Simulation summary

Experimentally, GeO2 (P42/mnm) has a volume of 9.20 Å³/atom (diffraction). According to PET-MAD-S 1.6 (machine-learned potential), beta-cristobalite-type GeO2 (I-42d) has an average volume per atom of 16 Å3/atom.
At the MACE-MPA-0 (machine-learned potential) level, Cu3NO3Se (R3c) shows an average volume per atom of 13 Å3/atom.
At the HSE12s level, Ti2WP2 (#127) shows an average volume per atom of 14 Å3/atom.
At the MACE-MPA-0 (machine-learned potential) level, Fe5Pt2PdNi2 (#123) ((100) biaxial strain, ε = +2.4%) shows an average volume per atom of 14 Å3/atom.
At the PBEsol level, SnGe14Si (#156) shows an average volume per atom of 23 Å3/atom.
According to LAK, Li2CaZrAs4 (#99) ((110) biaxial strain, ε = +1.5%) has an average volume per atom of 20 Å3/atom.
According to PBEsol, Cu2CdPbTe4 (I-42m) has an average volume per atom of 30 Å3/atom.
According to PET-OMat-S (machine-learned potential), In7NAs6 (R3m) has an average volume per atom of 28 Å3/atom.
Measurements on CdS (P63mc) find a volume of 25.12 Å³/atom (diffraction). According to r²SCAN, greenockite (cadmium sulfide) has an average volume per atom of 25 Å3/atom.
According to HISS, CaTiBr5 (#15) has an average volume per atom of 32 Å3/atom.
At the PBEsol level, Ti2NbSn (#131) shows an average volume per atom of 18 Å3/atom.
According to PET-OMat-S (machine-learned potential), Nb3Hf3GeSi2 (P-62m) has an average volume per atom of 18 Å3/atom.
According to r²SCAN, TiTaNiAl5 (#123) has an average volume per atom of 15 Å3/atom.
At the HSE06 level, Sc2VPO8 (#119) (under an applied pressure of 6 GPa) shows an average volume per atom of 11 Å3/atom.
At the PBEsol level, Rb2LiSbF6 (#225) shows an average volume per atom of 16 Å3/atom.
According to HSE06, Fr2HfH6 (#164) has an average volume per atom of 21 Å3/atom.
At the PBEsol level, WCo (#51) shows an average volume per atom of 13 Å3/atom.
According to PBEsol, W2Mo (#63) ((001) biaxial strain, ε = +2.4%) has an average volume per atom of 16 Å3/atom.
At the r²SCAN+D3(BJ) level, OsP6O12 (#148) shows an average volume per atom of 14 Å3/atom.
In experiments on Cs2AgBiCl6 (Fm-3m), the volume is 31.43 Å³/atom (293 K, diffraction). At the PBEsol level, Cs2AgBiCl6 double perovskite (Fm-3m) shows an average volume per atom of 30 Å3/atom.
According to rev-vdW-DF2, ZrTiSe2H2Br2 (#160) ((0001) biaxial strain, ε = -0.75%) has an average volume per atom of 18 Å3/atom.
In the lab, C5H12Cl2N4OZn (P-1) at ambient pressure shows a volume of 11.14 Å³/atom (100 K, diffraction). According to PET-OMat-S+D3(BJ) (machine-learned potential), C5H12Cl2N4OZn (P-1) (at 1.5 GPa) has an average volume per atom of 9 Å3/atom.
At the r²SCAN level, HfTa2W8 (#12) (+1.5% uniaxial strain parallel to [001]) shows an average volume per atom of 17 Å3/atom.
According to HSE12s, Ni5SnAs2 (#71) has an average volume per atom of 13 Å3/atom.
At the OFR2 level, PtIn3 (#139) shows an average volume per atom of 21 Å3/atom.
According to SOGGA, FeRhPtAu5 (#25) has an average volume per atom of 16 Å3/atom.
At the GFN1-xTB (tight binding) level, Pb4CdTe5 (#12) shows an average volume per atom of 30 Å3/atom.
At the PET-MAD-S 1.6 (machine-learned potential) level, Ti2WAl (P4/mmm) shows an average volume per atom of 16 Å3/atom.
According to rev-vdW-DF2, SnMo3Se2Te6 (P3m1) has an average volume per atom of 25 Å3/atom.
At the rev-vdW-DF2 level, Hf2WS2Se4 (#156) shows an average volume per atom of 23 Å3/atom.
At the r²SCAN level, YSc2GaN4 (#1) (ordered, space group Cm, 54% unlike pairs) shows an average volume per atom of 12 Å3/atom.
When V3Pt (Pm-3n) is measured, the volume is 13.95 Å³/atom (diffraction). According to MEAM (force field), Cr3Si-type V3Pt has an average volume per atom of 14 Å3/atom.